| crystal | space group | system | theory | remark | result | expt. |
|---|---|---|---|---|---|---|
| Bi2RuO6 | C2/c | (10-1) surface | r²SCAN | - | surface energy γ 0.78 J/m^2 | - |
| Mo<sub>2</sub>MgO<sub>7</sub> | Pa-3 | - | r²SCAN | - | net spin moment 0.00 μ_B/atom | - |
| InPt<sub>4</sub>Sc<sub>3</sub>(221) slab | Pmma | - | r²SCAN | - | surface energy γ 1.18 J/m^2 | - |
| Al<sub>3</sub>HfSi | P-4m2 | spin-unpolarized | r²SCAN | - | formation energy from the elements -0.27 eV/atom | - |
| Sn<sub>2</sub>RuMn<sub>9</sub> | P-3m1 | - | r²SCAN | - | bulk elastic modulus 83 GPa | - |
| Mn3W2O8 | C2/c | - | r2SCAN+U | - | bulk elastic modulus 115 GPa | - |
| ZrCo<sub>3</sub>O<sub>5</sub> | P6<sub>3</sub>mc | - | r2SCAN+U | - | volume 11.9 A^3/atom | - |
| TiV4W3 | P-4m2 | - | r²SCAN | - | formation energy from the elements -0.02 eV/atom | - |
| NaCa2Se | P4/nmm | - | r²SCAN | - | calculated density 2.26 g/cc; cohesive energy 3.01 eV/atom; density of states at the Fermi level 0.414 per eV per atom | - |
| GaBi<sub>3</sub>Se<sub>6</sub> | P3m1 | - | r2SCAN+rVV10 | - | formation energy from the elements -0.45 eV/atom | - |
| MoZn<sub>3</sub>O<sub>6</sub> | Pnma | - | r²SCAN | - | volume 12.1 A^3/atom | - |
| CuAs<sub>2</sub>O<sub>4</sub> | P4<sub>2</sub>/mbc | - | HSE06+D3 | the magnetic order is undecided | net spin moment 0.14 μ_B/atom | saturation moment per atom = 0.15 μB (tetragonal trippkeite (schafarzikite type), 1.85 K, SQUID magnetization) |